r2SCAN gives a (110) film of GdHg (about 13 Å thick, with Lu for the outermost Gd) a magnetic moment of 2.41 μB per atom.

PBEsol gives a neutral Cu-on-Y antisite in Mg2Y2Cu (C2/c) (30-atom cell) an average DOS within approximately ±0.4 eV of the Fermi level of 0.831 states/eV per atom.

PBEsol predicts that orthorhombic CeSi (010) (Pnma) (3.8 Å film) has a work function of 2.83 eV.

HSE06 predicts that hexagonal Cd₃SSeTe (10-10) (P6₃mc) (7.5 Å film) has a specific surface energy of 0.22 J m⁻².

r2SCAN+SOC gives the (100) surface of Ru2CuAl3 (P4/nmm) (8.5 Å film) a work function of 4.89 eV.

SevenNet-0 (machine-learned potential) predicts that N_O in trigonal SrRu₂O₆ (P-31m) (1 in 18) has a substitution energy E_sub of 2.61 eV.

HSE06+D3 predicts that a sheet of Hf2PtSe3Te3 (Cm) (1 layer) (remark: doubtful: the cells may differ in a second way, such as a distortion that only some of them made, so their differences needn't come from the stated change) has an electron affinity χ of 4.24 eV.

HSE06 gives tetragonal Rb₂SrSnTe₄ (I-42m) a volume per atom of 40.2 Å^3/atom.

r2SCAN+D3(BJ) predicts that V_Au⁰ in rhombohedral Au (R-3m) (27-atom cell, from the pure elements) has a ΔE_f of 0.59 eV. In experiments on Au (Fm-3m), the vacancy formation energy is 0.92 eV (by differential dilatometry).

HSE12s predicts that Ni5Cu (P4/mmm) (remark: doubtful: the cells may be in different spin or electronic states, so their differences needn't come from the stated change) has a magnetic moment of 0.83 μB per atom.

MACE-MPA-0 (machine-learned potential) predicts that cubic CoPtSi (110) (F-43m) (5.8 Å film) has a specific surface energy of 1.74 J m⁻².

r2SCAN+SOC predicts that the (100) surface of VRh (Cmmm) (14.4 Å film) has a work function of 4.58 eV.

PBEsol predicts that triclinic Mg₃YCu₈ (P1) has an average DOS within approximately ±0.4 eV of the Fermi level of 0.457 states/eV per atom.

rVV10 predicts that monoclinic VPt₃S₄Se₄ (Pm) has an average DOS within approximately ±0.4 eV of the Fermi level of 0.364 states/eV per atom, a spin polarisation in the vicinity of the Fermi level of 43.02 % and a maximum site-projected spin moment of 1.098 Bohr magnetons.

PET-MAD-S 1.6 (machine-learned potential) predicts that orthorhombic HgZn₂S₂Te (100) (Imm2) (8.0 Å film) has a specific surface energy of 0.28 J m⁻².

r2SCAN predicts that tetragonal Na₂BeGeSe₄ (I-4) has a volume per atom of 24.1 Å^3/atom.